First-principles data

With DFT (r2SCAN), we obtain for the Hf-Mn compound HfMn2 (No. 194) a cell volume per atom of 15.8 Å³/atom.
Calculations on Sr2AsBr (No. 166) with DFT (r2SCAN) yield a cell volume per atom of 33.3 Å³/atom.
With hybrid DFT (HSE06), we obtain for Ca2GeO4 (No. 55) a cell volume per atom of 11.8 Å³/atom. Experimentally, Ca2GeO4 (Pnma) has a volume of 14.46 Å³/atom (295 K, diffraction).
Calculations on bismuth copper nickel oxide (BiCu3Ni4O12) (No. 204) with DFT (r2SCAN) yield a cell volume per atom of 9.3 Å³/atom.
Calculations on YPdTl (P-62m) with DFT (r2SCAN) yield a cell volume per atom of 22.1 Å³/atom. In experiments on it, the volume is 21.67 Å³/atom (diffraction).
Calculations on the Rb-Ag-Al compound RbAg3Al2 (No. 63) with DFT (r2SCAN) yield a cell volume per atom of 23.0 Å³/atom.
With DFT (r2SCAN), we obtain for gadolinium aluminum silicide (GdAl2Si2) (No. 164) a cell volume per atom of 20.2 Å³/atom. When GdAl2Si2 (P-3m1) is measured, the volume is 20.26 Å³/atom (diffraction).
With r2SCAN+rVV10, we obtain for gadolinium carbide (Gd2C) (No. 166) a cell volume per atom of 23.1 Å³/atom.